Simulation summary

Within r²SCAN, the copper scandium indium oxide Cu₃Sc₂InO₆ (space group C2/m) (remark: doubtful) is found to have a harmonic average of the effective mass of holes over crystal directions of 2.562 m₀.
the hafnium titanium silicide Hf₅TiSi₆ (space group C2) was studied in r²SCAN, where its heat of formation equals -0.83 eV per atom.
The (110) surface of Zr3In2Al (space group P4/mmm) (4.4 Å film) was studied in BEEF-vdW, where its calculated band gap equals 0.00 eV.
Within DFT-LDA, the (010) surface of AgHg2InS4 (space group Cm) (10.3 Å film) is found to have an EA of 4.99 eV.
Within HSE, substitutional Ca on the Li site (Ca_Li) in lithium barium arsenide Li₂BaAs₂ (space group I4/mmm) (1 in 18) is found to have a calculated maximum bandgap in the neighbourhood of the Fermi energy of 0.600 eV and a calculated electronic gap between occupied and empty levels of 0.000 eV.
V2Fe5 (space group I4/mmm) was studied in GGA-PBEsol, where its volume equals 11.3 Å^3/atom.
Substitutional In on the Mg site (In_Mg) in intermetallic CaMgCu (space group Pbcm) (1 in 8) was studied in r²SCAN+D3(BJ), where its DOS within ~0.4 eV of EF equals 0.476 states/eV per atom.
Within GGA-PBEsol, Sb₂GeO₅ (space group Cmc2₁) is found to have a calculated band gap of 2.21 eV.
intermetallic MgScPdNi (space group F-43m) was studied in r²SCAN, where its lattice constant a equals 6.326 Å.
TiTa2Mo6 (space group P-31m) was studied in GGA-PBEsol, where its DOS within ~0.4 eV of EF equals 0.701 states/eV per atom.
Within HSEsol, a (010) slab of gallium sulfide Ga₂S₃ (space group Cm) (5.5 Å film) is found to have a calculated band gap of 2.23 eV. In the lab, bulk Ga2S3 (monoclinic, Cc) shows a band gap of 3.05 eV (single crystal, 300 K, thermoreflectance).
Substitutional Cr on the vanadium site (Cr_V) (8-fold site) in V₅BGe₃ (space group P6₃/mcm) (1 in 20) was studied in DFT-LDA (remark: doubtful: it includes the strain energy of another functional's geometry), where its substitution energy E_sub equals 0.68 eV.